Simulation summary

BaFeTeO6 (space group #5)
functional: r²SCANh
ΔHf: -1.79 eV/atom

full-Heusler Co2MnSb, (311) facet
functional: r2SCAN
surface energy σ: 1.86 J m⁻²

CaNi7C32O32 (space group #146)
functional: r²SCAN+rVV10
density ρ: 1.94 g/cm3
formation energy ΔEcp relative to the most competing phases: 486 meV per atom
atomization energy per atom: 5.83 eV/atom

WO3 (space group #161)
functional: HSE06
calculated energy band gap: 3.74 eV
measured: WO3 (phase not stated): band gap 2.8 eV (orthorhombic)

CaAcIn (space group #194), (11-22) facet
functional: PBEsol
workfunction: 2.87 eV

Mg2CoGa3 (space group #63)
functional: r2SCAN
bulk modulus B0: 82 GPa

La5In3Br (space group #193)
functional: r²SCAN+rVV10
ΔHf: -0.84 eV/atom

Na3InCl6 (space group #163)
functional: r²SCAN+rVV10
magnetization M: 0.00 μB/atom

Y8Sc23TcO48 (space group #3)
functional: PBE0
density ρ: 4.32 g/cm3
formation energy ΔEcp relative to the most competing phases: 51 meV per atom

WTe7S16 (space group #166)
functional: HSE06+D3
maximum on-site magnetic moment: 1.12 μB
μ_0M_s: 0.04 T

BaGa(BO3)F2 (space group P63/m)
functional: r²SCAN+rVV10
self-trapped hole level depth: 2.50 eV
hole self-trapping energy: 0.97 eV

Co6Si2B (space group #189), (11-21) facet
functional: RPBE
remark: on the CoB side of (11−21), next to Co
activation barrier Ea for dissociating gaseous H2O on the surface, calculated with the RPBE functional: 0.60 eV
dissociation barrier of adsorbed H2O (RPBE): 0.96 eV
ETS for H2O dissociation in RPBE: 0.597 eV
RPBE dissociative adsorption energy of H2O (adjacent fragments): -0.19 eV

Ba8Sb4H2O (space group I4/mmm)
functional: r²SCAN+rVV10
atomic volume: 33.8 Å3/atom

orthorhombic MgGeN2 (space group #33), start: r²SCAN
functional: GW (G0W0@r²SCAN)
calculated energy band gap: 4.67 eV
measured: MgGeN2 (Pna21): band gap 4.28 eV (film, optical transmittance)

ε-InSe
functional: HSE06
calculated energy band gap: 1.15 eV
measured: band gap 1.31 eV (4 K, near-band-edge photoluminescence peak)

La2Ni3 (space group #64)
functional: a learned potential, on slabs that it relaxed and DFT didn't
area-weighted surface energy of the Wulff shape (MLIP-relaxed slabs, no DFT relaxation): 1.29 J m⁻²
surface area share of the dominant form in the equilibrium morphology (slabs relaxed by ML potential, not DFT): 24 %
flatness of the equilibrium crystal shape from slabs relaxed with a machine-learning potential rather than DFT: 1.097
equilibrium morphology elongation (slabs optimised with an ML potential, not with DFT): 1.1
equilibrium morphology sphericity (slabs optimised by ML potential, not by DFT): 0.97